B2 CsI: calculated and measured properties

Lattice constant a. In the lab it is 4.56 Å (CsCl type (B2), 298 K), 4.567 Å (CsCl type, powder, 300 K, X-ray diffraction), 4.567 Å (293 K, X-ray powder diffraction) and 4.57 Å (298 K). Calculations give 4.641 Å with hybrid DFT (HSE06), 4.617 Å with r²SCANh, 4.869 Å with RPBE, 4.692 Å with vdW-DF2, 4.402 Å with DFT (LDA), 4.614 Å with DFT (r2SCAN), 4.508 Å with DFT-PBEsol, 4.669 Å with DFT-PBE, 4.614 Å with revPBE+D3, 4.609 Å with r²SCAN0, 4.642 Å with PBE0, 4.583 Å with r²SCAN+D4, 4.537 Å with HSEsol and 4.527 Å with optB86b-vdW.

Grüneisen parameter at 300 K. Measurements give 2 (298.15 K, thermodynamic), 2.01 (CsCl structure, high-temperature limit) and 1.94 (CsCl type, 286 K, from expansion, bulk modulus and heat capacity, ultrasonic pulse). Calculations give 2.163 with DFT-PBEsol, 2.114 with DFT (r2SCAN), 2.033 with DFT (LDA) and 1.751 with PET-OMAD-S (machine-learned potential).

Debye temperature. Measurements give 102 K (from measurements near half the Debye temperature). Calculations give 105 K with hybrid DFT (HSE06), 133.7 K with DFT (LDA), 70.1 K with RPBE, 89.65 K with SevenNet-0 (machine-learned potential), 129 K with r²SCAN+rVV10, 126 K with vdW-DF-cx, 121.5 K with PET-MAD-S 1.6 (machine-learned potential), 126 K with optB88-vdW, 118 K with HSEsol, 114 K with MS2, 101.5 K with DFT-PBE, 119.5 K with DFT-PBEsol, 127 K with optB86b-vdW and 117.7 K with DFT (r2SCAN).

Electron mass. Measurements give 0.96 m_e (CsCl type, polaron mass). Calculations give 0.296 m_e with SCAN, 0.275 m_e with optB88-vdW, 0.55 m_e with r²SCAN+rVV10, 0.32 m_e with GLLB-SC, 0.263 m_e with DFT (LDA), 0.289 m_e with DFT-PBE, 0.29 m_e with AM05, 0.299 m_e with DFT (r2SCAN), 0.279 m_e with PBEsol+SOC, 0.46 m_e with PBEsol+D3(BJ), 0.312 m_e with MS2 and 0.272 m_e with DFT-PBEsol.

Longitudinal speed of sound. Experiment gives 2.212 km/s (CsCl structure, polycrystal, derived from elastic constants and density, VRH average) and 2.225 km/s (CsCl type, 286 K, Hill average of single-crystal elastic constants, ultrasonic pulse). Calculations give 2.42 km/s with LAK, 2.207 km/s with PBE+D3(BJ), 2.203 km/s with PET-OMAD-S (machine-learned potential), 2.247 km/s with DFT (r2SCAN), 1.72 km/s with revPBE, 1.81 km/s with BLYP, 2.013 km/s with DFT-PBE, 2.454 km/s with DFT (LDA), 2.35 km/s with optB86b-vdW, 2.29 km/s with SCAN, 2.09 km/s with revPBE+D3, 2.226 km/s with DFT-PBEsol, 2 km/s with BEEF-vdW and 2.43 km/s with rVV10.

TO phonon. In the lab it is 62 cm⁻¹ (infrared reflectivity oscillator fit). Calculations give 68.3 cm⁻¹ with DFT (LDA), 49 cm⁻¹ with PBE0, 58 cm⁻¹ with r²SCAN-L, 53.6 cm⁻¹ with revTPSS, 40 cm⁻¹ with B3LYP, 33.3 cm⁻¹ with revPBE, 53.8 cm⁻¹ with PET-OMAD, harmonic, on a structure that the potential relaxed and DFT didn't, 45.7 cm⁻¹ with PET-OMat, harmonic, on a structure that the potential relaxed and DFT didn't, 31.2 cm⁻¹ with RPBE, 46.5 cm⁻¹ with DFT-PBE, 58.2 cm⁻¹ with DFT-PBEsol, 57 cm⁻¹ with DFT (r2SCAN), 64.2 cm⁻¹ with optB86b-vdW and 46.2 cm⁻¹ with AM05.